Calculated properties

Ba6PtTi5O18 (P3m1) by HSE06 hybrid DFT -> calculated minimum direct energy gap 3.70 eV, calculated Eg (with SOC) 3.37 eV, calculated spin-orbit-corrected direct band-gap energy 3.54 eV
Mn2Br3Cl (C2/m) by HSE06 hybrid DFT -> calculated minimum direct energy gap 4.13 eV
CaBi2FeO6 (R3) by r2SCAN+U -> calculated minimum direct energy gap 0.44 eV, calculated Eg (with SOC) 0.38 eV
Hg2GeTe4 (I-4) by HSE06 hybrid DFT -> calculated minimum direct energy gap 0.79 eV, calculated Eg (with SOC) 0.49 eV, calculated spin-orbit-corrected direct band-gap energy 0.49 eV [experiment: band gap 0.4 eV (polycrystal, Goldsmid-Sharp estimate from the measured Seebeck maximum)]
strontium niobium oxynitride (P4mm) by r2SCAN meta-GGA -> calculated minimum direct energy gap 2.35 eV [experiment: SrNbO2N (alloy, I4/mcm): band gap 1.9 eV (optical absorption edge)]
Pb(SH)Br (C2/m) by HSE06 hybrid DFT -> calculated minimum direct energy gap 3.10 eV, calculated Eg (with SOC) 2.54 eV, calculated spin-orbit-corrected direct band-gap energy 2.76 eV
Tl2YP2S7 (C2/c) by HSE06 hybrid DFT -> calculated minimum direct energy gap 3.12 eV, calculated Eg (with SOC) 3.04 eV, calculated spin-orbit-corrected direct band-gap energy 3.06 eV
Fr2Cd2Te2S (C2/m) by HSE06 hybrid DFT -> calculated minimum direct energy gap 2.31 eV, calculated Eg (with SOC) 2.10 eV, calculated spin-orbit-corrected direct band-gap energy 2.10 eV
PbPdF4 (I4/mcm) by HSE06 hybrid DFT -> calculated minimum direct energy gap 3.38 eV, calculated Eg (with SOC) 2.87 eV, calculated spin-orbit-corrected direct band-gap energy 3.19 eV
C4H7N7O4 (P-1) by HSE06 hybrid DFT -> calculated minimum direct energy gap 2.97 eV, calculated Eg (with SOC) 2.82 eV
BaTi6O11 (Cmc2_1) by HSE06 hybrid DFT -> calculated minimum direct energy gap 1.23 eV
rubidium aluminium tungstate (P-3m1) by HSE06 hybrid DFT -> calculated minimum direct energy gap 6.31 eV, calculated Eg (with SOC) 6.28 eV, calculated spin-orbit-corrected direct band-gap energy 6.28 eV
Ba2PtZrO6 (Fm-3m) by HSE06 hybrid DFT -> calculated minimum direct energy gap 3.32 eV, calculated Eg (with SOC) 3.20 eV, calculated spin-orbit-corrected direct band-gap energy 3.23 eV
C10H9Cl2N3O5 (P-1) by HSE06 hybrid DFT -> calculated minimum direct energy gap 2.04 eV, calculated Eg (with SOC) 2.03 eV
K8OI3Br3 (R-3m) by HSE06 hybrid DFT -> calculated minimum direct energy gap 3.22 eV, calculated Eg (with SOC) 3.21 eV, calculated spin-orbit-corrected direct band-gap energy 3.21 eV
KHgScCl6 (P-31c) by HSE06 hybrid DFT -> calculated minimum direct energy gap 4.12 eV, calculated Eg (with SOC) 4.08 eV, calculated spin-orbit-corrected direct band-gap energy 4.08 eV
KAcTiS4 (P2_1/m) by HSE06 hybrid DFT -> calculated minimum direct energy gap 3.23 eV, calculated Eg (with SOC) 3.14 eV, calculated spin-orbit-corrected direct band-gap energy 3.22 eV
NaLiMoBr6 (P-31c) by HSE06 hybrid DFT -> calculated minimum direct energy gap 1.20 eV
K2Na3InCl6 (C2/m) by HSE06 hybrid DFT -> calculated minimum direct energy gap 4.01 eV, calculated Eg (with SOC) 3.76 eV
C12H8Cl2N2O2Os (Pc) by r2SCAN+rVV10 -> calculated minimum direct energy gap 2.19 eV, calculated Eg (with SOC) 2.09 eV
Rb2Fe4O7 (P-31m) by HSE06 hybrid DFT -> calculated minimum direct energy gap 3.39 eV
La2MgIrO6 (R-3) by HSE06 hybrid DFT -> calculated minimum direct energy gap 1.39 eV
Cs2KCa2Br7 (I4/mmm) by HSE06 hybrid DFT -> calculated minimum direct energy gap 5.65 eV, calculated Eg (with SOC) 5.32 eV
Tl2Pt5S6 (P2_1/c) by HSE06 hybrid DFT -> calculated minimum direct energy gap 1.92 eV, calculated Eg (with SOC) 1.50 eV, calculated spin-orbit-corrected direct band-gap energy 1.65 eV